Calculated properties

With MACE-MPA-0 (machine-learned potential), we obtain for the (001) surface of perovskite MgGeO3 in Pnma (9.9 Å film) a surface energy γ of 1.18 J m-2.
Calculations on a (11-20)-oriented CuPt-ordered Ga0.5Al0.5As surface in R3m (d_slab = 10.2 Å) with HSEsol yield a CBM depth below vacuum of 4.22 eV.
With DFT (PBE), we obtain for monoclinic Ta2LuYO8 in P2 a unit cell dimension a of 5.100 angstrom, a b-axis length of 5.579 angstrom and a length of lattice vector c of 5.283 angstrom.
With EAM (force field), we obtain for TiMoW2Fe8 in P3m1 a Voigt–Reuss–Hill shear modulus of 92.11 GPa, a Hill-averaged Young's modulus of 242.2 GPa, a C11 of 355.3 GPa, a C12 of 154.4 GPa, a C13 of 149.5 GPa and a C33 of 347.4 GPa.
With EAM (force field), we obtain for a (11-20)-oriented rhombohedral AgAu surface in R-3m (d_slab = 5.7 Å) a surface energy γ of 1.12 J m-2.
With DFT (PBE), we obtain for a (100)-oriented D022 NbNi3 surface (d_slab = 7.3 Å) an average distance from each atom to its closest neighbor of 2.502 angstrom, a film thickness t from the outermost nuclear positions of 5.448 angstrom and a minimum distance between any two atoms of 2.482 angstrom.
Calculations on orthorhombic NbV2TiSi4 in Pmm2 with r2SCAN meta-GGA yield a near-Fermi-level density of states (DOS, window half-width ≈ 0.4 eV) of 0.567 states/eV per atom.
Calculations on Bi substituting for Cd in CdZnTe2 in P3m1 (1 in 9) with DFT (PBE) yield a unit cell dimension a of 4.531 angstrom, a length of lattice vector c of 7.536 angstrom, an average distance from the dopant site to its 4 nearest neighbors of 3.051 angstrom and a change in average atomic volume of 2.032 %.
With DFT (PBE), we obtain for orthorhombic ordered In0.5Ga0.5Sb0.25P0.75 in Cmm2 a K0 of 57 GPa.
Calculations on Cd2AsP3 in C2 with HSE06 hybrid DFT yield a theoretical widest DOS gap near the Fermi level EF of 1.434 eV and a theoretical E_gap (HOMO-LUMO) of 1.434 eV.
With DFT-LDA, we obtain for a (010)-oriented Sr2PbO4-type SnCd2O4 surface (d_slab = 10.0 Å) an ionization energy of 6.32 eV.
With DFT (PBE), we obtain for a (10-10)-oriented hexagonal MoN surface in P63/mmc (d_slab = 12.4 Å) a surface energy γ of 1.95 J m-2.
With r2SCAN meta-GGA, we obtain for monoclinic MoNbS3 in P21/m a volume of 17.4 Å3/atom.
With PBE+D3(BJ), we obtain for monoclinic ordered Ge0.5Si0.5O2 in P21/c a theoretical min. direct gap of 2.796 eV.
Calculations on N substituting for O (site 1 of 4) in LaTaO4 in Cmc21 (6.25% N) with DFT (PBE) (remark: doubtful) yield a largest local spin magnetic moment μ_spin of 0.484 μ_B.
With DFT (PBEsol), we obtain for Se substituting for As (site 8 of 8) in Sc3B5As8 in Pm (1 in 16) a unit cell dimension a of 5.645 angstrom, a b-axis length of 3.339 angstrom, a length of lattice vector c of 14.31 angstrom, an average distance from the dopant site to its 2 nearest neighbors of 2.335 angstrom and a change in average atomic volume of 1.017 %.
With r2SCAN meta-GGA, we obtain for a (001)-oriented orthorhombic WTa2Si6 surface in C222 (d_slab = 13.0 Å) a near-Fermi-level density of states (DOS, window half-width ≈ 0.2 eV) of 0.545 states/eV per atom.
Calculations on a (010)-oriented orthorhombic Nb2CN surface in Pmmn (d_slab = 8.8 Å) with r²SCAN+rVV10 (remark: doubtful) yield a near-Fermi-level density of states (DOS, window half-width ≈ 0.2 eV) of 0.357 states/eV per atom.
With RPBE, we obtain for hexagonal PbMgLi2 in P63/mmc a formation enthalpy of -0.22 eV/atom.
With DFT (PBEsol), we obtain for cubic PdK2F6 in Fm-3m a formation enthalpy of -2.11 eV/atom. Measurements on PdK2F6 (P-3m1) find a formation enthalpy of -2040 kJ/mol, or -2.349 eV per atom (at 298 K, by solution calorimetry).
With MACE-MPA-0 (machine-learned potential), we obtain for monoclinic Nb3Ta3As2P4 in Cm a formation enthalpy of -0.80 eV/atom.
Calculations on a (100)-oriented tetragonal TiSrO3 surface (d_slab = 5.6 Å) with r2SCAN meta-GGA yield a surface energy γ of 1.07 J m-2.
With r2SCAN meta-GGA, we obtain for α-CsCl in Pm-3m a volume of 35.5 Å3/atom. As measured, CsCl (Pm-3m) has a volume of 34.84 Å³/atom (diffraction).
With PBE0@PBE, we obtain for a thin (100)-oriented layer of ordered Ga0.8Al0.2P (approximately 9 Å thick, {310} in cubic notation, with indium replacing the outermost gallium) a theoretical bandgap energy of 2.58 eV.
Calculations on a freestanding sheet of hexagonal ZrSe2 in P63/mmc (layer number N = 1) with DFT-LDA yield a CBM depth below vacuum of 5.82 eV. Experiment gives ZrSe2 (P-3m1) an electron affinity of 5.02 eV ((001) face, photoemission threshold minus known band gap).
With DFT (PBE), we obtain for a (0001)-oriented β-Sn3N4 surface (d_slab = 3.4 Å) a surface energy γ of 0.77 J m-2.
With DFT (PBE), we obtain for Mn3As2 in C2/m (remark: doubtful: it includes the strain energy of another functional's geometry) a formation enthalpy of -0.14 eV/atom.
Calculations on iron on the tin site in tetragonal ordered Sn0.5Ge0.5Se2 in I-4 (1 of 5 replaced) with MS2 yield a theoretical widest DOS gap near the Fermi level EF of 0.634 eV and a theoretical E_gap (HOMO-LUMO) of 0.634 eV.
Calculations on a (001)-oriented monoclinic MoFeSi2 surface in P21 (d_slab = 9.4 Å) with DFT (PBE) (remark: doubtful: it includes the strain energy of another functional's geometry) yield a surface energy γ of 2.37 J m-2.
With DFT-LDA, we obtain for boron on the carbon site (site 1 of 2) in Al2Ti5C3 MAX phase (11.1% B doping) a near-Fermi-level density of states (DOS, window half-width ≈ 0.4 eV) of 0.387 states/eV per atom.
With GW (G0W0 from PBE), we obtain for NaCl-type CdS a theoretical bandgap energy of 0.76 eV. Measurements on CdS (P63mc) find a band gap of 2.42 eV (bulk).
Calculations on a (11-20)-oriented rhombohedral ordered InP0.5Sb0.5 surface in R3m (d_slab = 8.8 Å) with DFT (PBEsol) yield an ionization energy of 4.86 eV.